Calculated properties

NiCu2Sn4 in C2/m / SevenNet-0 (machine-learned potential) / volume: 19.4 Å³/atom
ScTiNi2 in P4/mmm / PBEsol / volume: 14.3 Å³/atom
Rb2HOBr in P2_1/m / r2SCAN / volume: 26.4 Å³/atom
ordered CoGa0.2Al0.8 in P4/mmm / SevenNet-l3i5 (machine-learned potential) / volume: 11.7 Å³/atom
In2Te2S3 in C2/m / r2SCAN+D3(BJ) / volume: 28.3 Å³/atom
Li4ZrTiO6 in C2 / SevenNet-l3i5 (machine-learned potential) / volume: 9.7 Å³/atom
CsRbInBr5 in Pmmm / PET-MAD-S 1.6 (machine-learned potential) / volume: 39.9 Å³/atom
BaAgAlGe2 in I-4m2 / PBEsol (remark: doubtful: it relaxed to a cell whose proportions differ from the given one's by over 8%) / volume: 22.1 Å³/atom
MgHg3SeTe3 in P1 / r2SCAN / volume: 33.6 Å³/atom
Sr2LaF8 in Immm / PET-MAD-S 1.6 (machine-learned potential) / volume: 13.5 Å³/atom
BaIr4Si4 in I4/m / SevenNet-l3i5 (machine-learned potential) / volume: 17.8 Å³/atom
ordered SrMg0.25Zn0.75 in I4/mmm / r2SCAN / volume: 30.9 Å³/atom
Ca2CoMoO6 in I4/m / PBEsol / volume: 11.2 Å³/atom
CaHF in Pmc21 / PBEsol / volume: 11.9 Å³/atom
CsCdTlCl6 in P312 / HSE06 / volume: 35.3 Å³/atom
La4HfAs5 in I4 / r2SCAN / volume: 27.5 Å³/atom
Zr4Ti2NbBi in Amm2 / PET-OMat-S (machine-learned potential) / volume: 21.4 Å³/atom
Sr2AgSbO6 in I4/m / r2SCAN / volume: 13.4 Å³/atom
Ca2CdI6 in P-31m / r2SCAN+D3(BJ) / volume: 39.2 Å³/atom
NbPo2H in R3m / rVV10 / volume: 22.7 Å³/atom
CdTe / PBEsol / volume: 33.8 Å³/atom [experimental value: volume 34.01 Å³/atom (diffraction)]
KGdTe4 in P4/nbm / PET-OMat-S+D3(BJ) (machine-learned potential) / volume: 33.2 Å³/atom [experimental value: volume 33.85 Å³/atom (diffraction)]
Au4AgSn in C2/m / PET-MAD-S 1.6 (machine-learned potential) / volume: 18.6 Å³/atom
ScTlGeCl6 in P312 / r2SCAN / volume: 30.2 Å³/atom